According to PBEsol, a (111) film of Mn3Rh (about 8 Å thick, with Ir for the outermost Mn) has a work function of 5.26 eV. According to PBEsol, Sr substituting for Y (8-fold site) in Y3TaO7 in Cmcm (1 in 12) (remark: doubtful: the moment doesn't fit the electron count, so bands are partly filled on this k-mesh) has a net spin moment of the cell of 0.689 μB and a largest spin moment on one atom of 0.117 μB. At the PBEsol level, Sc4InC2S in P-6m2 shows a formation energy of -1.00 eV/atom. According to r2SCAN+rVV10, a Ti substitutional on In in AgCd$_{2}$InS$_{4}$ in I-42m, tetragonal (1-in-5 replacement) has a calculated widest gap near the Fermi level of 1.250 eV and a calculated gap between filled and empty levels of 0.035 eV. According to PET-MAD-S 1.6 (machine-learned potential), TiMo$_{2}$ in P-3m1, trigonal has a shear modulus (Hill average) of 70.87 GPa, a Young's modulus (Hill average) of 187.6 GPa, an elastic constant C11 of 260.3 GPa, an elastic constant C12 of 123.8 GPa, an elastic constant C13 of 142.1 GPa and an elastic constant C33 of 262.5 GPa. At the r2SCAN+SOC level, a neutral native Au interstitial in Au$_{3}$Ag$_{7}$Zn in P3, trigonal (simulation box of 33 atoms) (remark: doubtful) shows a density of states within about 0.4 eV of the Fermi level of 0.245 states/eV per atom. At the rVV10 level, LiMgWPd$_{9}$ in I4/mmm, tetragonal shows a density of states within about 0.4 eV of the Fermi level of 0.779 states/eV per atom. At the HSE12+SOC level, a thin film exposing the (100) face of AgAlO$_{2}$ (≈11 Å thick, Ag → Na substitution at the outermost Ag sites) shows a calculated smallest direct gap of 2.676 eV. According to r2SCAN+D3(BJ), a neutral Ba vacancy (site 2 of 3) in Ba3MgTaNbO9 in P3m1 (30-atom cell) (remark: doubtful: the cell isn't fully relaxed) has a calculated widest gap near the Fermi level of 3.132 eV and a calculated gap between filled and empty levels of 0.000 eV. At the vdW-DF2 level, a Pb$_{6}$S$_{2}$SeTe$_{3}$(010) slab in C2/m, monoclinic (13.2-Å-thick slab) shows an ionization potential of 5.03 eV. At the r2SCAN+D3(BJ)-ATM level, a neutral Se-on-Ag antisite in Rb2ThAg2Se4 in C2/m (27-atom cell, from the pure elements) shows a formation energy of 1.24 eV. At the r2SCAN+SOC level, Al substituting for Ga (site 3 of 3) in InGa5Sb6 in P-4m2 (1 in 10) (remark: doubtful: it includes the strain energy of another functional's geometry) shows a substitution energy of -0.05 eV. According to TM, La$_{2}$Pd$_{4}$AuSb$_{3}$ in C222, orthorhombic has a density of states within about 0.4 eV of the Fermi level of 0.451 states/eV per atom. At the HISS level, the (10-10) surface of Y2Ir3Ga in P63/mmc (4.7 Å film) (remark: doubtful: the k-mesh, or the interpolation on it, may be too coarse) shows a work function of 3.37 eV. According to HSE06, neutral antisite Zn on the N sublattice in Sc$_{3}$ZnN in Imma, orthorhombic (30-atom supercell, referenced to the pure elements) (remark: doubtful: it includes the strain energy of another functional's geometry) has a formation energy of 8.80 eV. According to PBEsol+DMFT, a vanadium substitutional on Ta (site 2 of 2) in HfZrTa$_{2}$Se$_{8}$ in Cm, monoclinic (1-in-4 replacement) has a largest lasting moment of a d shell in the paramagnet of 2.213 μB and a largest instantaneous moment of a d shell of 2.569 μB. At the r2SCAN+SOC level, a Mo substitutional on W in Ta$_{3}$W$_{2}$ in I4/mmm, tetragonal (1-in-10 replacement) (remark: doubtful: it includes the strain energy of another functional's geometry) shows a substitution energy of -0.25 eV. According to HSE06, a neutral vacant Rh site in La$_{4}$Rh$_{3}$ in I-43d, cubic (simulation box of 28 atoms) (remark: doubtful: the average over energy may be far from the value at the Fermi level itself, and can even change the other way) has a density of states within about 0.4 eV of the Fermi level of 0.492 states/eV per atom. At the HSE06+D3(BJ) level, As substituting for Bi in tetradymite-type Bi2Te2Se in R-3m (1 in 14) shows a calculated widest gap near the Fermi level of 0.528 eV and a calculated gap between filled and empty levels of 0.528 eV. In the lab, Bi2Te2Se (R-3m) shows a band gap of 0.3 eV (n-type). According to WC, Hf$_{3}$AlP in Cmcm, orthorhombic (remark: doubtful: it includes the strain energy of another functional's geometry) has a formation energy of -0.67 eV/atom. According to rev-vdW-DF2, a Ca substitutional on Ag in 3R-AgInO$_{2}$ (1-in-7 replacement) has a calculated widest gap near the Fermi level of 0.526 eV and a calculated gap between filled and empty levels of 0.000 eV. Experimentally, undoped AgInO2 (R-3m) has a band gap of 2.0 eV. At the r2SCAN level, Fe$_{5}$Ge in P-3m1, trigonal (remark: doubtful) shows a lowest optical phonon at the zone centre (negative if imaginary) of 130.9 cm⁻¹. At the PBEsol level, a full-Heusler HfNi$_{2}$Sn(110) slab in Fm-3m, cubic (4.4-Å-thick slab) shows a work function of 4.27 eV. At the PBEsol level, a MnAu$_{4}$Ag(101) slab in P4/mmm, tetragonal (12.5-Å-thick slab) (remark: not the ground state) shows a calculated band gap of 0.00 eV. At the r2SCAN level, a Pd$_{2}$AsTe(010) slab in P2$_{1}$/c, monoclinic (12.9-Å-thick slab) shows a mean distance to the nearest neighbour of 2.536 Å, a distance between the film's outermost nuclei of 12.29 Å and a shortest distance between two atoms of 2.417 Å. According to HSE06, a Cd substitutional on Al in SrAlNbO$_{5}$ in C2/c, monoclinic (1-in-4 replacement) has a calculated widest gap near the Fermi level of 3.244 eV, a calculated gap between filled and empty levels of 0.571 eV, a net spin moment of the cell of 1 μB and a largest spin moment on one atom of 0.364 μB. According to PBEsol, a ZnSnO$_{3}$(010) slab in Pnc2, orthorhombic (11.7-Å-thick slab) has an ionization potential of 6.00 eV. According to TM, neutral antisite Fe on the Ir sublattice in Fe$_{3}$IrSi$_{4}$ in R3, rhombohedral (32-atom supercell, referenced to the pure elements) (remark: doubtful: it includes the strain energy of another functional's geometry) has a formation energy of 0.13 eV. At the PBEsol+SOC level, CeAgAs$_{2}$ in P4/nmm, tetragonal shows a density of states within about 0.2 eV of the Fermi level of 1.942 states/eV per atom, a largest spin moment on one atom of 0.241 μB and a largest orbital moment on one atom, in size of 0.267 μB. As measured, CeAgAs2 (orthorhombic HfCuSi2 derivative, Pbcm) has an ordered moment of 1 μB (powder, for Ce, neutron diffraction). At the LDA level, a LaTiAlGe$_{2}$(100) slab in I-4m2, tetragonal (10.2-Å-thick slab) shows a density of states within about 0.2 eV of the Fermi level of 0.852 states/eV per atom. According to r2SCAN, a Pd$_{3}$Al(101) slab in I4/mcm, tetragonal (8.9-Å-thick slab) has a density of states within about 0.2 eV of the Fermi level of 0.383 states/eV per atom. At the vdW-DF-cx level, a Zr substitutional on Ti in SrTiF$_{5}$ in C2/c, monoclinic (1-in-4 replacement) (remark: doubtful: it includes the strain energy of another functional's geometry) shows a substitution energy of -0.16 eV.